formula	symmetry	case	experiment	method	remark	result
ZnCd5S5Se	#146	-	-	r²SCAN	-	lattice parameter a 7.153 angstrom; lattice parameter c 20.21 angstrom
PbSr2Ge2	#65	-	a = 4.024, b = 15.423, c = 4.633 Å (single crystal, single-crystal XRD, on the paper's own axes)	r²SCAN	-	lattice parameter a 4.040 angstrom; unit-cell edge length b 15.39 angstrom; lattice parameter c 4.668 angstrom; D_calc 6.038 g/cm³; nearest-neighbor distance averaged over all atoms 2.934 angstrom; shortest interatomic distance 2.508 angstrom
Rh3Mg2Si	#65	-	-	r²SCAN	-	lattice parameter a 4.239 angstrom; unit-cell edge length b 12.73 angstrom; lattice parameter c 6.126 angstrom; D_calc 7.745 g/cm³; nearest-neighbor distance averaged over all atoms 2.552 angstrom; shortest interatomic distance 2.488 angstrom
SrHgO2	R-3m	-	-	r²SCAN	-	lattice parameter a 3.840 angstrom; lattice parameter c 19.18 angstrom; D_calc 6.514 g/cm³; nearest-neighbor distance averaged over all atoms 2.119 angstrom; shortest interatomic distance 1.983 angstrom
ordered In0.6Ga0.4Te	#12	Sb_In center (site 1 of 2), with 16.7% antimony	-	r²SCAN	-	lattice parameter a 14.23 angstrom; unit-cell edge length b 4.336 angstrom; lattice parameter c 10.63 angstrom; mean distance between the dopant and its 6 nearest neighbours 3.092 angstrom; atomic volume change ΔΩ/Ω_0 0.970 %
Ir2Ti	#65	-	-	r²SCAN	-	lattice parameter a 3.875 angstrom; unit-cell edge length b 11.92 angstrom; lattice parameter c 3.789 angstrom; D_calc 16.41 g/cm³; nearest-neighbor distance averaged over all atoms 2.678 angstrom; shortest interatomic distance 2.654 angstrom
Cu2Sc6O	#14	Co_Cu center, site fraction 1/8	-	r²SCAN	-	lattice parameter a 6.021 angstrom; unit-cell edge length b 6.213 angstrom; lattice parameter c 10.54 angstrom; mean distance between the dopant and its 6 nearest neighbours 2.600 angstrom; atomic volume change ΔΩ/Ω_0 -0.414 %
IrW3Ta4	#47	-	-	r²SCAN	-	lattice parameter a 3.235 angstrom; unit-cell edge length b 4.540 angstrom; lattice parameter c 9.050 angstrom
Ni2PtMnN	#123	Cu_Mn center, site fraction 1/8	-	r²SCAN	-	lattice parameter a 3.800 angstrom; lattice parameter c 7.758 angstrom; mean distance between the dopant and its 2 nearest neighbours 1.945 angstrom; atomic volume change ΔΩ/Ω_0 -0.373 %
ordered Hf1.5Zr0.5N	#12	C_N center (next to 4 Hf and 2 Zr), site fraction 1/12	-	r²SCAN	-	lattice parameter a 11.83 angstrom; unit-cell edge length b 3.245 angstrom; lattice parameter c 11.23 angstrom; mean distance between the dopant and its 6 nearest neighbours 2.285 angstrom; atomic volume change ΔΩ/Ω_0 0.450 %
WTa2ZrC4	#119	-	-	r²SCAN	-	lattice parameter a 4.494 angstrom; lattice parameter c 8.954 angstrom
AlIn6PAs6	#44	-	-	PBEsol	-	lattice parameter a 4.237 angstrom; unit-cell edge length b 29.75 angstrom; lattice parameter c 5.981 angstrom
Ni4RhHf	#216	Ir_Rh center, site fraction 1/4	-	r²SCAN	-	lattice parameter a 6.672 angstrom; mean distance between the dopant and its 16 nearest neighbours 2.792 angstrom; atomic volume change ΔΩ/Ω_0 -0.013 %
Zn2Pt7Ca3	#12	Cd_Zn center, site fraction 1/6	-	r²SCAN	-	lattice parameter a 9.478 angstrom; unit-cell edge length b 5.471 angstrom; lattice parameter c 9.055 angstrom; mean distance between the dopant and its 6 nearest neighbours 2.686 angstrom; atomic volume change ΔΩ/Ω_0 1.092 %
Zn5Ag4	-	(100) surface slab, approximately 8 Å thick, {110} in cubic notation	-	PBEsol	-	lattice parameter a 4.039 angstrom; unit-cell edge length b 8.200 angstrom; nearest-neighbor distance averaged over all atoms 2.650 angstrom; height difference Δz between the highest and lowest atoms 6.784 angstrom
AgYBaTe3	#63	Cs_Ba center, site fraction 1/6	-	r²SCAN	-	lattice parameter a 4.512 angstrom; unit-cell edge length b 15.34 angstrom; lattice parameter c 11.51 angstrom; mean distance between the dopant and its 10 nearest neighbours 3.784 angstrom; atomic volume change ΔΩ/Ω_0 1.093 %
LaAsS	Pnma	Se substituting for S, 1 in 8	-	r²SCAN	-	lattice parameter a 17.87 angstrom; unit-cell edge length b 3.985 angstrom; lattice parameter c 4.093 angstrom; mean distance between the dopant and its 5 nearest neighbours 2.979 angstrom; atomic volume change ΔΩ/Ω_0 0.933 %
ordered Si0.5Ge0.5	#2	-	-	PBEsol	-	lattice parameter a 3.933 angstrom; unit-cell edge length b 6.796 angstrom; lattice parameter c 6.809 angstrom
Co3Ti5	#123	Mg_Ti center (site 1 of 3), site fraction 1/20	-	PBEsol	-	lattice parameter a 2.956 angstrom; lattice parameter c 12.34 angstrom; mean distance between the dopant and its 8 nearest neighbours 2.591 angstrom; atomic volume change ΔΩ/Ω_0 -0.099 %
Mo3S2SeTe3	#8	vanadium-for-Mo substitution (next to 1 S, 2 Se and 3 Te), site fraction 1/15	-	r2SCAN+rVV10	doubtful: two programs disagree under rVV10	lattice parameter a 13.47 angstrom
Ga4Al2PAs5	R3	Sb substituting for P, 1 in 4	-	r²SCAN	-	lattice parameter a 6.913 angstrom; lattice parameter c 19.74 angstrom; mean distance between the dopant and its 4 nearest neighbours 2.593 angstrom; atomic volume change ΔΩ/Ω_0 1.501 %
Bi2FeZr6	#157	Sb_Bi center, site fraction 1/6	-	r²SCAN	doubtful: a reported test of magnetic order or of stability may not show what is said of it	lattice parameter a 7.885 angstrom; lattice parameter c 3.676 angstrom; mean distance between the dopant and its 9 nearest neighbours 3.016 angstrom; atomic volume change ΔΩ/Ω_0 -0.369 %
AgCs5Br4	#139	-	-	HSE06	-	lattice parameter a 5.250 angstrom; lattice parameter c 37.18 angstrom
BiAlPt2Zr2	#43	Au_Pt center, site fraction 1/8	-	r²SCAN	-	lattice parameter a 9.024 angstrom; unit-cell edge length b 9.031 angstrom; lattice parameter c 12.73 angstrom; mean distance between the dopant and its 8 nearest neighbours 2.802 angstrom; atomic volume change ΔΩ/Ω_0 0.773 %
ordered InP0.25As0.25Sb0.5	#38	S_As center, site fraction 1/4	-	r²SCAN	-	lattice parameter a 4.457 angstrom; unit-cell edge length b 8.919 angstrom; lattice parameter c 12.52 angstrom; mean distance between the dopant and its 4 nearest neighbours 2.689 angstrom; atomic volume change ΔΩ/Ω_0 0.208 %
K2ScBiTe4	P2/m	I substituting for Te (next to 2 Bi, 3 K and 1 Sc), 1 in 16	-	r²SCAN	-	lattice parameter a 7.788 angstrom; unit-cell edge length b 4.482 angstrom; lattice parameter c 8.511 angstrom; mean distance between the dopant and its 6 nearest neighbours 3.415 angstrom; atomic volume change ΔΩ/Ω_0 1.104 %
Ca4In2O	I41/amd	-	-	r²SCAN	-	lattice parameter a 4.919 angstrom; lattice parameter c 27.62 angstrom
CoPd5	R32	Ni substituting for Co, 1 in 4	-	PBEsol	-	lattice parameter a 4.684 angstrom; lattice parameter c 13.33 angstrom; mean distance between the dopant and its 12 nearest neighbours 2.711 angstrom; atomic volume change ΔΩ/Ω_0 -0.046 %
ordered Sr0.7Ca0.3	#12	Sc_Sr center (site 3 of 4), with 7.14% scandium	-	r²SCAN	-	lattice parameter a 21.18 angstrom; unit-cell edge length b 5.813 angstrom; lattice parameter c 8.333 angstrom; mean distance between the dopant and its 12 nearest neighbours 4.014 angstrom; atomic volume change ΔΩ/Ω_0 -4.072 %
InGa4NAs4	R3m	-	-	r²SCAN	-	lattice parameter a 3.919 angstrom; lattice parameter c 47.83 angstrom
Ca2FeIr4Ge3	P-4m2	-	-	PBEsol	not the ground state	lattice parameter a 4.118 angstrom; lattice parameter c 10.26 angstrom
PbSnRu2O6	R3	V substituting for Ru (site 1 of 2), 1 in 6	-	r²SCAN	-	lattice parameter a 5.523 angstrom; lattice parameter c 13.90 angstrom; mean distance between the dopant and its 6 nearest neighbours 1.970 angstrom; atomic volume change ΔΩ/Ω_0 -0.254 %